DFT results

Crystal  Space group  Case  Theory  Remark  Result  experimental value
trigonal HfSnS₄  P3m1  -  PET-OMat-S+D3(BJ) (machine-learned potential)  -  volume per atom 22 Å^3/atom  -
alpha-CoSO₄  -  at 4.5 GPa  r2SCAN meta-GGA  -  volume per atom 11 Å^3/atom  CoSO4 (Pnma) at ambient pressure: volume = 11.45 Å³/atom (diffraction)
tetragonal MnAlPb  P4/nmm  -  SevenNet-l3i5 (machine-learned potential)  -  volume per atom 18 Å^3/atom  -
rhombohedral KRbCr₂O₃  R3̄m  at 3 GPa  PET-OMat-S (machine-learned potential)  doubtful: it relaxed to a cell whose proportions differ from the given one's by over 8%  volume per atom 22 Å^3/atom  -
cubic Nb₂CoAl  F4̄3m  -  MACE-MPA-0 (machine-learned potential)  -  formation energy from the elements 0.0 eV/atom  -
tetragonal PtS  P4₂/mmc  +1% biaxial strain in the (001) plane  GFN1-xTB (tight binding)  doubtful: it relaxed to a cell whose proportions differ from the given one's by over 8%  energy relative to the unstrained structure 0.887 meV atom⁻¹; average in-plane stress (tensile positive) 0.796 GPa  -
PbTe  Pm-3m  -  WC  -  mean density of states in a window of roughly ±0.4 eV centred on E_F 0.565 states/eV per atom; total energy with respect to the NaCl-type structure 188.2 meV atom⁻¹  -
tetragonal CaSnO₂  P4mm  on the lattice of PbSnO2  PBE+D3(BJ)  -  calculated electronic band gap 1.5 eV  -
orthorhombic BaCaHfZrO₆  Pmmm  -  PBE0@PBE  -  calculated lowest direct bandgap 6.050 eV  -
Li2TaNbO6  R3  -0.75% biaxial strain in the (11-20) plane  vdW-DF-cx  -  calculated lowest direct bandgap 3.460 eV  -
monoclinic Zr₃Hf₂O₁₀  C2/m  on the lattice of Zr3Ti2O10  GGA-PBEsol  -  calculated lowest direct bandgap 3.724 eV  -
trigonal CdSnSb₂  P3m1  +2% uniaxial strain along [0001]  PBE+rVV10L  -  mean density of states in a window of roughly ±0.2 eV centred on E_F 0.302 states/eV per atom; energy relative to the unstrained structure 2.140 meV atom⁻¹; uniaxial stress σ (positive in tension) 1.027 GPa  -
monoclinic HfGe₃O₈  C2/m  -  GGA-PBEsol  -  volume per atom 10 Å^3/atom  -
Bi4Sb2Te9  C2/m  +4.5% biaxial strain in the (001) plane  PET-OMat-S+D3(BJ) (machine-learned potential)  -  energy relative to the unstrained structure 19.33 meV atom⁻¹; average in-plane stress (tensile positive) 1.912 GPa  -
trigonal HfW₂N₃  P3̄m1  -  LAK  -  mean density of states in a window of roughly ±0.4 eV centred on E_F 0.492 states/eV per atom  -
monoclinic NaLiMn₂S₄  Pm  -  GGA-PBE  doubtful  maximum spin magnetic moment on a single atom 3.427 μ_B  -